Calculated properties

At the r²SCAN level, a sheet of ScSb3Se4Te2 (+2% uniaxial strain in its plane, at right angles to a shortest lattice vector) (remark: doubtful) shows a conduction band minimum below the vacuum level of 4.77 eV. At the HSE06+D3 level, hexaiodobenzene (C6I6) (-0.75% equibiaxial strain in (001)) shows a computed band-gap energy of 2.09 eV. According to HSE, In2Au5 (Cccm, No. 66) has a computed band-gap energy of 0.00 eV. At the HSE level, GdLa6Se8 (Fm-3m, No. 225) (remark: without LO-TO splitting) shows an ω_max(Γ) of 185 cm^-1. In experiments on N2 (Pa-3), the optical gap is 8.5 eV (film, 6 K, VUV absorption). At the HSE06+D3 level, N (nitrogen) (P2_1, No. 4) (at 2 GPa) shows a computed band-gap energy of 8.94 eV. At the HSEsol level, Sb2TeSe2 (C2/m, No. 12) shows a computed Eg^dir of 0.263 eV. According to rev-vdW-DF2, Bi4RuBr2 (I4/m, No. 87) has a computed band-gap energy of 0.40 eV. At the GGA-PBEsol level, Ni9Co2Pt (P4/mmm, No. 123) (at 4 GPa) shows a bulk modulus B0 of 255 GPa. According to r²SCAN, CrAlCa2F10 (P-1, No. 2) has a net magnetic moment μ of 0.21 μB/atom. At the r2SCAN+D3(BJ) level, C6H6In2F2O4 (P-1) (at 1 GPa) shows an effective mass of electrons of 0.93 m_e. According to PET-OMAD-S+D3(BJ) (machine-learned potential), CSe2 (carbon diselenide) (P4_2/mnm, No. 136) (at 0.5 GPa) has a bulk modulus B0 of 10 GPa. According to r²SCAN, Ti3Sb (Cmcm, No. 63) has a density of 6.271 g/cc, an average distance from each atom to its closest neighbor of 2.763 angstrom, a cell parameter a of 5.640 angstrom, a length of lattice vector b of 10.51 angstrom, a lattice constant c of 4.743 angstrom and a mean distance d_avg of the 12 nearest atoms from the Sb site of 2.931 angstrom. At the GGA-PBEsol level, AlNi6Mg5 (Immm, No. 71) shows a density of states within about 0.4 eV of the Fermi energy of 0.516 states/eV per atom. At the r2SCAN+rVV10 level, Mo3WS2Te6 (Imm2, No. 44) (+0.5% equibiaxial strain in (010)) shows a strain energy of 0.587 meV per atom and a mean in-plane stress (negative in compression) of 0.874 GPa. At the PBEsol+DMFT level, Ti3AsO2 (P-3m1) (on the lattice of Ti3PO2) shows a long-time d-shell moment in the paramagnet (maximum over sites) of 0.250 μ_B, a maximum equal-time d-shell moment of 1.588 μ_B and a quasiparticle mass renormalisation of 1.338. According to GGA-PBEsol, TlCrO2Cl2 (Pmm2) (spins ferromagnetic) has a highest spin moment of any atom of 3.060 μ_B. According to HSE, NiO2F (C222_1, No. 20) has a computed band-gap energy of 0.00 eV. At the HSE level, AgCuAs2O4 (P1, No. 1) shows a mean atomic volume of 16.9 Å³ per atom. According to HSE, Mn2V2O7 (manganese pyrovanadate) (C2/c, No. 15) (remark: doubtful: it includes the strain energy of another functional's geometry) has a formation energy per atom of -2.34 eV per atom. According to AK13, ZnCd2Mg2Te5 (Imm2, No. 44) has a lowest photon energy hν with α ≥ 10 μm⁻¹ of 3.212 eV, a spectral reflectance at 589 nm of 18.62 %, an index of refraction at 589 nm of 2.518, an extinction coefficient k at 589 nm of 0.000, an index of refraction at 193 nm of 2.229 and an extinction coefficient k at 193 nm of 2.188. According to MACE-MPA-0+D3(BJ) (machine-learned potential), C4Cl4S3 (P-1, No. 2) (-1.5% equibiaxial strain in (001)) (remark: doubtful: it relaxed to a cell whose proportions differ from the given one's by over 8%) has a strain energy of 0.065 meV per atom and a mean in-plane stress (negative in compression) of -0.168 GPa. At the HSE12s level, LaBa2SbO6 (P4/mmm, No. 123) (fixed Ba2TlSbO6 cell) shows a computed band-gap energy of 0.00 eV. According to rev-vdW-DF2, Bi6Sn3Te11Se (Cm, No. 8) has a formation energy per atom of -0.26 eV per atom. According to r²SCAN, Ga5CoU (P4/mmm, No. 123) (+3% axial strain along [001] at fixed cross-section) has a density of states within about 0.2 eV of the Fermi energy of 0.542 states/eV per atom, a strain energy of 9.750 meV per atom and a uniaxial stress (tension positive) of 5.985 GPa. At the GGA-PBEsol level, NpCl3 (neptunium trichloride) (P6_3/m, No. 176) shows a highest spin moment of any atom of 3.699 μ_B. According to LAK, Pb7Si (P-4m2, No. 115) has a formation energy per atom of 0.20 eV per atom. At the r²SCAN level, Ga4ZnMn5 (P4/mmm, No. 123) ((001) biaxial strain, ε∥ = +2.4%, ε⊥ = 0) shows a density of states within about 0.2 eV of the Fermi energy of 0.595 states/eV per atom, an electron spin polarization in an energy window around EF of -25.98 % and a highest spin moment of any atom of 3.195 μ_B. According to BEEF-vdW, CdGeBr4 (C2/m, No. 12) has an arithmetic mean of the Voigt and Reuss shear moduli of 6.77 GPa, an E_Hill of 17.55 GPa and a ν (Hill average) of 0.297. As measured, unstrained UGe2 (orthorhombic, Cmmm) has an ordered moment of 1.48 μB (for U). At the LDA level, UGe2 (uranium digermanide) (Cmmm, No. 65) (+1.5% equibiaxial strain in (100)) shows a density of states within about 0.2 eV of the Fermi energy of 1.833 states/eV per atom, an electron spin polarization in an energy window around EF of 56.23 %, a highest spin moment of any atom of 1.247 μ_B, a strain energy of 4.606 meV per atom and a mean in-plane stress (negative in compression) of 2.275 GPa. At the r²SCAN level, HgLiFrS2 (I-4m2, No. 119) (fixed FrLiHgSe2 cell) shows a computed band-gap energy of 1.31 eV. According to GGA-PBEsol, perovskite KNiF3 (Pm-3m) (-1.5% biaxial strain in the (001) plane) has a net magnetic moment μ of 0.00 μB/atom. According to r²SCAN, BiLaRb2S4 (P2/m, No. 10) (at 2 GPa) has a mean atomic volume of 28.6 Å³ per atom.